Crystal & Symmetry & Case & Method & Cell volume per atom [Å^3/atom] & lab value \\
\hline
Ba$_{2}$SnTiO$_{6}$ & P4/mmm & starting from the P4/mmm structure & rigid-ion Morse (force field) & 13.4 & - \\
H$_{5}$NCl$_{2}$ & Imm2 & - & r2SCAN+D3(BJ) & 13.6 & - \\
Y$_{4}$Ir$_{3}$Au & P4/mmm & +1% [100] uniaxial strain & MACE-MPA-0 (machine-learned potential) & 21.2 & - \\
Pb4S2SeTe & P3m1 & - & MACE-MPA-0 (machine-learned potential) & 37.7 & - \\
Ca$_{2}$LuPd$_{7}$P$_{3}$ & I-4m2 & - & DFT-PBEsol & 17.0 & - \\
Fe4Ir8In3Ga & Pm-3m & - & MACE-MPA-0 (machine-learned potential) & 15.2 & - \\
CoGaAl & P4$_{2}$/mmc & - & MACE-MPA-0 (machine-learned potential) & 14.7 & - \\
HfTi$_{2}$Ni$_{4}$Sb$_{4}$ & Ama2 & - & DFT-PBEsol & 18.4 & - \\
27H-silicon carbide & - & (0001)-plane biaxial strain: -0.5% & Tersoff (force field) & 9.7 & unstrained SiC (R3m): volume = 10.33 Å³/atom (diffraction) \\
Hf$_{3}$PbO & Cmcm & (010)-plane biaxial strain: -3% & DFT-r2SCAN & 17.6 & - \\
zinc silicate phase II & - & at 2.5 GPa & SevenNet-l3i5 (machine-learned potential) & 11.6 & Zn2SiO4 (R-3) at ambient pressure: volume = 12.46 Å³/atom (diffraction) \\
Sr2Mn2OSe2F2 & I4/mmm & no spin & DFT-r2SCAN & 15.8 & - \\